DFT results

According to hybrid DFT (HSE06), monoclinic SnPtS₄ (P2/m) has a computed bandgap of 1.38 eV.

At the HSE06@PBE level, a (101)-oriented surface of tetragonal bismuth oxysulfide (Bi₂O₂S) (I4/mmm) (3.7 Å slab) shows a computed bandgap of 2.56 eV.

In the lab, HfSe2 (P-3m1) shows a band gap of 1.13 eV (n-type). At the PBE+D3(BJ) level, CdI2-type hafnium diselenide shows a computed bandgap of 0.27 eV.

According to DFT (PBE), monoclinic Zr₄PtPd₃Si₄ (Pm) has a computed bandgap of 0.00 eV.

When bulk TaNO (C2/m) is measured, the optical gap is 2.15 eV (roughly, at an unstated temperature). According to DFT (PBEsol), monoclinic TaNO (001) (C2/m) (6.4 Å slab) has a computed bandgap of 1.88 eV.

According to hybrid DFT (HSE06), trigonal Sc₂InN₃ (10-10) (P-3m1) (8.4 Å slab) has a computed bandgap of 0.79 eV.

In the lab, GaSe (P63/mmc) shows a band gap of 2.3 eV (film, 3 layers, 77 K, scanning tunnelling spectroscopy). According to HSE06@PBE, a 2D sheet of 2H β-gallium selenide (1 ML) has a computed bandgap of 2.85 eV.

At the HSE06@PBE level, a (010)-oriented surface of monoclinic HZO (HfZrO₄) (Pc) (15.0 Å slab) shows a computed bandgap of 5.40 eV.

According to DFT (PBEsol), CuIr3 (Pm-3m) has a computed bandgap of 0.00 eV.

At the DFT (r2SCAN) level, triclinic Si₃GeCSn (P1) shows a computed bandgap of 0.47 eV.

At the DFT (PBEsol) level, MgCdZn2Si2O8 (C2/m) shows a computed bandgap of 2.23 eV.

At the HSE06@PBE level, LuTlAsCl (R3m) shows a computed bandgap of 2.46 eV.

Experiment gives bulk Si3N4 (amorphous) a band gap of 5.0 eV (approximate value). According to DFT (PBEsol), beta-silicon nitride (0001) (P6₃/m) (7.3 Å slab) has a computed bandgap of 1.90 eV.

Measurements on bulk InN (P63mc) find a band gap of 0.7 eV (photoluminescence). At the hybrid DFT (HSE06) level, the (11-20) surface of wurtzite InN (P63mc) (5.3 Å film) shows a computed bandgap of 1.29 eV.

At the DFT (PBE) level, a (110)-oriented surface of cubic lithium hydride (LiH) (Fm-3m) (4.2 Å slab) shows a computed bandgap of 2.67 eV.

According to HSE06@PBE, orthorhombic HgZn₂S₂Se (100) (Imm2) (5.9 Å slab) has a computed bandgap of 2.65 eV.